Computed values

We ran optB88-vdW on GeSnO$_{2}$ [P4mm, no. 99] (remark: without LO-TO splitting) and found that its highest zone-center phonon is 398 cm⁻¹. When barium germanide (BaGe) [Cmcm, no. 63] is calculated with DFT (LDA) (remark: without LO-TO splitting), the highest zone-center phonon is 197 cm⁻¹. When InSb (F-43m) is measured, the highest zone-centre phonon is 179.6 cm⁻¹ (zincblende, 300 K, polarized micro-Raman). We ran DFT-PBE on InSb-I (remark: without LO-TO splitting) and found that its highest zone-center phonon is 164 cm⁻¹. When Al$_{2}$AsSb [R3m, no. 160] (biaxial ε$_{∥}$ = +2.4%, (10$\bar{1}$0) plane) is calculated with DFT (LDA) (remark: without LO-TO splitting), the highest zone-center phonon is 346 cm⁻¹. When Ga$_{2}$GeSiO$_{7}$ [Cm, no. 8] is calculated with MACE-MPA-0 (machine-learned potential) (remark: without LO-TO splitting), the highest zone-center phonon is 1001 cm⁻¹. We ran MACE-MPA-0 (machine-learned potential) on calcium titanium tin oxide (Ca$_{2}$TiSnO$_{6}$) [Pmm2, no. 25] (remark: without LO-TO splitting) and found that its highest zone-center phonon is 744 cm⁻¹. We ran DFT (r2SCAN) on calcium magnesium arsenide (CaMg$_{2}$As$_{2}$) [P$\bar{3}$m1, no. 164] (remark: without LO-TO splitting) and found that its highest zone-center phonon is 284 cm⁻¹. When unstrained SiC (3C (zinc blende), F-43m) is measured, the highest zone-centre phonon is 797.5 cm⁻¹ (292 K, FTIR reflectance). When 3C-SiC [F$\bar{4}$3m, no. 216] (+2.4% [001] uniaxial strain, lateral dimensions fixed) is calculated with DFT (LDA) (remark: without LO-TO splitting), the highest zone-center phonon is 780 cm⁻¹. In experiments on unstrained Gd2O3 (Ia-3), the highest zone-centre phonon is 569 cm⁻¹ (powder, Raman). When hexagonal Gd$_{2}$O$_{3}$ (-4.5% [1$\bar{1}$00] uniaxial strain, lateral dimensions fixed) is calculated with DFT (r2SCAN) (remark: without LO-TO splitting), the highest zone-center phonon is 516 cm⁻¹. When MgBrI [P3m1, no. 156] is calculated with PET-MAD-S 1.6+D3(BJ) (machine-learned potential) (remark: without LO-TO splitting), the highest zone-center phonon is 278 cm⁻¹. When InScSi$_{2}$O$_{7}$ [C2, no. 5] is calculated with SevenNet-l3i5 (machine-learned potential) (remark: without LO-TO splitting), the highest zone-center phonon is 1102 cm⁻¹. We ran PET-OMat-S (machine-learned potential) on chromium phosphide (CrP$_{2}$) [P6/mmm, no. 191] (remark: not the ground state; without LO-TO splitting) and found that its highest zone-center phonon is 147 cm⁻¹. When zirconium tantalum titanium silicide (ZrTaTi$_{2}$Si$_{4}$) [Pmmm, no. 47] is calculated with PET-OMat-S (machine-learned potential) (remark: without LO-TO splitting), the highest zone-center phonon is 385 cm⁻¹. Experiment gives InGaP2 (alloy, F-43m) a highest zone-centre phonon of 372 cm⁻¹ (infrared transmission). We ran DFT-PBE on indium gallium phosphide (InGaP$_{2}$) [P3m1, no. 156] (remark: without LO-TO splitting) and found that its highest zone-center phonon is 339 cm⁻¹. We ran MACE-MPA-0 (machine-learned potential) on intermetallic Ta$_{3}$Re$_{7}$ [P3m1, no. 156] (remark: without LO-TO splitting) and found that its highest zone-center phonon is 159 cm⁻¹. When In3P2As [P3m1] is calculated with DFT (LDA) (remark: without LO-TO splitting), the highest zone-center phonon is 330 cm⁻¹.